Simulation summary

According to PET-OMAD-S (machine-learned potential), MgZnO2 in Cmmm (+1.6% biaxial strain in the (001) plane, other dimensions held) (remark: without LO-TO splitting) has a highest Γ-point phonon frequency of 560 1/cm.
According to PBE, ordered Ge₀.₇₅Si₀.₂₅O₂ in P2 (uniaxially strained by +4.5% along [100]) (remark: without LO-TO splitting) has a highest Γ-point phonon frequency of 757 1/cm.
At the PET-OMAD-S (machine-learned potential) level, wurtzite GaSb in P63mc (-2% biaxial strain in the (10-10) plane) (remark: without LO-TO splitting) shows a highest Γ-point phonon frequency of 221 1/cm. Experiment gives GaSb (F-43m) a highest zone-centre phonon of 226 cm⁻¹ (by Raman scattering, on a bulk sample).
At the PBE level, wurtzite AlSb in P6₃mc (remark: without LO-TO splitting) shows a highest Γ-point phonon frequency of 311 1/cm. When AlSb (F-43m) is measured, the highest zone-centre phonon is 319 cm⁻¹ (infrared reststrahlen reflectivity).
At the SevenNet-0 (machine-learned potential) level, a free-standing 2D crystal of BO₂N (uniaxially strained in-plane by -1%, normal to a shortest lattice vector) (remark: without LO-TO splitting) shows a highest Γ-point phonon frequency of 1049 1/cm.
At the PBEsol level, Ga₃Ta in I4/mmm (remark: without LO-TO splitting) shows a highest Γ-point phonon frequency of 228 1/cm.
At the PET-OMat-S (machine-learned potential) level, a free-standing 2D crystal of WSSe (remark: without LO-TO splitting) shows a highest Γ-point phonon frequency of 411 1/cm.
According to SevenNet-0 (machine-learned potential), Zn₂CuO₃ in P3m1 (remark: without LO-TO splitting) has a highest Γ-point phonon frequency of 518 1/cm.
At the PBEsol level, TaTiGe₂ in Pmm2 (remark: without LO-TO splitting) shows a highest Γ-point phonon frequency of 320 1/cm.
According to PET-MAD-S 1.6 (machine-learned potential), RuPdZnPb in P4mm (-1.6% biaxial strain in the (001) plane) (remark: without LO-TO splitting) has a highest Γ-point phonon frequency of 192 1/cm.
According to PET-OMat-S+D3(BJ) (machine-learned potential), Al4N3P in P-6m2 (remark: without LO-TO splitting) has a highest Γ-point phonon frequency of 928 1/cm.
According to PBE, ZnTe in F-43m (+2% biaxial strain in the (001) plane) (remark: without LO-TO splitting) has a highest Γ-point phonon frequency of 163 1/cm. Experiment gives unstrained ZnTe (zinc blende, F-43m) a highest zone-centre phonon of 177 cm⁻¹ (single crystal, 300 K, off-resonance Raman).
At the PBE level, CaMgF4 in Cmmm (+3.6% uniaxial strain along [100]) (remark: without LO-TO splitting) shows a highest Γ-point phonon frequency of 445 1/cm.
At the PBE level, CdIn2S4 in Fd-3m (remark: without LO-TO splitting) shows a highest Γ-point phonon frequency of 335 1/cm. In experiments on it, the highest zone-centre phonon is 366 cm⁻¹ (spinel, single crystal, Raman, A1g mode).
According to SevenNet-l3i5 (machine-learned potential), WO3 in Pm-3m (-4.5% uniaxial strain along [001], other dimensions held) (remark: without LO-TO splitting) has a highest Γ-point phonon frequency of 818 1/cm.
According to PBEsol, ordered Ta₃Ge₀.₅Si₀.₅ in Pm3̄ (remark: without LO-TO splitting) has a highest Γ-point phonon frequency of 251 1/cm.